First-principles data

Calculations on Mg2Be9Si2 in I4/mcm with r2SCAN yield a volume of 10.7 Å³/atom.
Calculations on Co₂NbSi in Cm with r2SCAN yield a volume of 12.3 Å³/atom.
With r²SCAN+U, we obtain for Ni₂HfO₄ in I4₁/amd a volume of 10.1 Å³/atom.
With r2SCAN, we obtain for D03 Fe₃Ga a volume of 12.2 Å³/atom. In the lab, Fe3Ga (Pm-3m) shows a volume of 12.45 Å³/atom (diffraction).
With r2SCAN, we obtain for ScZr8Co9Ni3Sn9 in P31m a volume of 17.5 Å³/atom.
Calculations on ordered Ba₀.₅Ca₀.₅AuAs in Pnnm with r2SCAN yield a volume of 25.1 Å³/atom.
With r²SCAN+rVV10, we obtain for NbVTe₃ in P3m1 a volume of 25.1 Å³/atom.
With r2SCAN, we obtain for AgZrO₃ in P2₁ a volume of 12.5 Å³/atom.
Calculations on Ti7WN8 in Fm-3m with r2SCAN yield a volume of 9.5 Å³/atom.
With r2SCAN, we obtain for Fe6C in P-31m a volume of 11.1 Å³/atom.
Calculations on Sr₅VSb₄ in P6̄m2 with r2SCAN yield a volume of 35.7 Å³/atom.
Calculations on Al₂SiO₅ in C2/m with r2SCAN yield a volume of 9.3 Å³/atom. Experimentally, Al2SiO5 (P-1) has a volume of 9.17 Å³/atom (diffraction).
Calculations on zirconium oxycarbonate in P2₁/c with r²SCAN+rVV10 yield a volume of 12.2 Å³/atom.
Calculations on SrSnO in P2₁/m with r2SCAN yield a volume of 23.6 Å³/atom.
Calculations on C₂₁N in P1̄ with r2SCAN yield a volume of 9.1 Å³/atom.
With r2SCAN, we obtain for Mo₄C in Pmn2₁ a volume of 13.8 Å³/atom.